{"formula": "orthorhombic HfRuTiN3", "sg": "Imm2", "xc": "DFT-PBEsol", "mass density [g cm⁻³]": 9.605, "mean nearest-neighbour distance [Å]": 2.071, "a [Å]": 3.125, "lattice parameter b [Å]": 4.142, "cell length c [Å]": 9.870, "average distance from the Ru site to its 6 nearest neighbors [Å]": 2.320}
{"formula": "monoclinic WTa", "sg": "P2_1/m", "xc": "DFT-PBEsol", "near-Fermi-level density of states (DOS, window half-width ≈ 0.2 eV) [states/eV per atom]": 0.738, "average Fermi velocity [10⁵ m/s]": 5.670, "Drude plasma energy ħω_p averaged over directions [eV]": 7.542, "bulk resistivity × MFP, directional mean [10⁻¹⁶ Ω m²]": 6.741}
{"formula": "cubic MnAu", "sg": "Pm-3m", "xc": "PW91", "magnetic moment [μ_B/atom]": 0.00}
{"formula": "orthorhombic ordered GaP0.8As0.2", "sg": "Imm2", "xc": "DFT-PBE", "lowest ω_opt(Γ) (< 0 if imaginary) [cm-1]": 72.63}
{"formula": "monoclinic Pb2Sn8Se5Te5", "sg": "Cm", "xc": "DFT-PBEsol", "V/N [Å3/atom]": 29.2}
{"formula": "rhombohedral ScInO3", "sg": "R32", "xc": "SevenNet-0 (machine-learned potential)", "remark": "without LO-TO splitting", "highest Γ-point phonon frequency [cm-1]": 586}
{"formula": "hexagonal Cs3ClBr2", "sg": "P-6m2", "xc": "DFT-PBE", "remark": "without LO-TO splitting", "highest Γ-point phonon frequency [cm-1]": 120}
{"formula": "B2 TiZn", "xc": "PW91", "V/N [Å3/atom]": 15.5}
{"formula": "trigonal Hf2TiS6", "sg": "P-3m1", "case": "+1.6% (0001) biaxial strain", "xc": "PBE+D3(BJ)", "V/N [Å3/atom]": 20.9}
{"formula": "LaYAl2O6", "sg": "P4/mmm", "xc": "r²SCAN+D3(BJ)-ATM", "theoretical min. direct gap [eV]": 4.082}
{"formula": "hexagonal zinc(II) sulfide", "case": "uniaxially strained by +2.25% along [0001], zero transverse strain", "xc": "DFT-PBEsol", "remark": "without LO-TO splitting", "highest Γ-point phonon frequency [cm-1]": 321, "experimental value": "unstrained ZnS (F-43m): highest zone-centre phonon 276.9 cm⁻¹ (inelastic neutron scattering at room temperature)"}
{"formula": "orthorhombic Na2NiAlF7", "sg": "Imma", "xc": "SevenNet-0 (machine-learned potential)", "remark": "without LO-TO splitting", "highest Γ-point phonon frequency [cm-1]": 566}
{"formula": "MgPb3O4", "sg": "I4mm", "xc": "DFT-PBE", "effective mass of electrons [m_0]": 0.49}
{"formula": "rhombohedral Al2InGaO6", "sg": "R3", "case": "+1% (0001) biaxial strain", "xc": "DFT-PBE", "remark": "doubtful", "hole eff. mass (directional harmonic avg.) [m_0]": 1.727}
{"formula": "monoclinic ordered Sc0.5Al0.5N", "sg": "C2/m", "case": "+1% (001) biaxial strain", "xc": "CHGNet 0.3.0 (machine-learned potential)", "strain-induced change in total energy [meV atom⁻¹]": 2.083, "average in-plane stress (tensile positive) [GPa]": 3.338}
{"formula": "molybdenum(IV) telluride", "case": "atomically thin sheet, in-plane strain: +1.5%, biaxial", "xc": "PW91", "strain-induced change in total energy [meV atom⁻¹]": 4.895, "average in-plane stress (tensile positive) [N/m]": 1.454}
{"formula": "ilmenite zinc tin trioxide", "case": "+0.5% (0001) biaxial strain", "xc": "DFT-PBE", "theoretical min. direct gap [eV]": 1.136, "experimental value": "unstrained ZnSnO3 (R-3): optical gap 3.7 eV (at an unstated temperature, by optical absorption)"}
{"formula": "rhombohedral MgZnSi2O6", "sg": "R3", "case": "uniaxially strained by -3.6% along [11-20], zero transverse strain", "xc": "DFT-PBEsol", "strain-induced change in total energy [meV atom⁻¹]": 16.41, "uniaxial tensile stress (negative in compression) [GPa]": -16.76}
{"formula": "rhombohedral SrZrBi2", "sg": "R-3m", "xc": "DFT-PBE", "near-Fermi-level density of states (DOS, window half-width ≈ 0.2 eV) [states/eV per atom]": 0.265, "average Fermi velocity [10⁵ m/s]": 5.692}
{"formula": "ordered Mo0.75W0.25S2", "case": "atomically thin sheet", "xc": "DFT-PBE", "theoretical band-gap energy [eV]": 0.00}
{"formula": "chalcopyrite zinc germanium diarsenide", "sg": "I-42d", "case": "-1% (110) biaxial strain", "xc": "DFT-PBEsol", "strain perpendicular to the (110) plane [%]": 0.643}
{"formula": "tetragonal ordered PbS0.5Se0.5", "sg": "P4/mmm", "case": "-1.2% (001) biaxial strain", "xc": "DFT-PBE", "strain-induced change in total energy [meV atom⁻¹]": 3.587, "average in-plane stress (tensile positive) [GPa]": -1.684}
{"formula": "tetragonal Ba5Ge3H", "sg": "I4/mcm", "xc": "DFT-PBE", "theoretical band-gap energy [eV]": 0.00}
{"formula": "orthorhombic zirconium monosilicide", "sg": "Cmmm", "xc": "vdW-DF-cx", "near-Fermi-level density of states (DOS, window half-width ≈ 0.2 eV) [states/eV per atom]": 0.462, "structural energy difference relative to the Pnma form [meV atom⁻¹]": 365.4}
{"formula": "monoclinic ordered In0.25Ga0.75As", "sg": "Cm", "case": "+0.8% (100) biaxial strain", "xc": "PBE+D3(BJ)", "V/N [Å3/atom]": 25.1}
{"formula": "SnPtS4", "case": "atomically thin sheet", "xc": "DFT-PBE", "E_vac − E_VBM [eV]": 6.11}
{"formula": "tetragonal Ba2BiTaO6", "sg": "P4/mmm", "xc": "SevenNet-0 (machine-learned potential)", "V/N [Å3/atom]": 16.3}
{"formula": "MgCdZn2O4", "sg": "P3m1", "case": "+2.25% biaxial strain in the (11-20) plane", "xc": "DFT-PBE", "strain-induced change in total energy [meV atom⁻¹]": 6.573, "average in-plane stress (tensile positive) [GPa]": 3.928}
{"formula": "hexagonal SnReS4", "sg": "P-6m2", "xc": "PBE+D3(BJ)", "mass density [g cm⁻³]": 6.104, "mean nearest-neighbour distance [Å]": 2.494, "a [Å]": 3.415, "cell length c [Å]": 11.66, "average distance from the Re site to its 6 nearest neighbors [Å]": 2.422}
{"formula": "orthorhombic Ca3GeS", "sg": "Pnma", "xc": "DFT-PBEsol", "lowest ω_opt(Γ) (< 0 if imaginary) [cm-1]": 37.91}
{"formula": "orthorhombic WMoRuB2", "sg": "Cmmm", "xc": "revPBE", "remark": "doubtful: it includes the strain energy of another functional's geometry", "ΔE_f [eV/atom]": -0.28}
{"formula": "cubic mercury(I) iodide", "sg": "F-43m", "xc": "r²SCAN+D3(BJ)", "mass density [g cm⁻³]": 5.907, "mean nearest-neighbour distance [Å]": 3.104, "a [Å]": 7.168, "minimum Hg–neighbor distance d_min [Å]": 3.104, "experimental value": "HgI (tetragonal, I4/mmm): density 7.7 g/cm³"}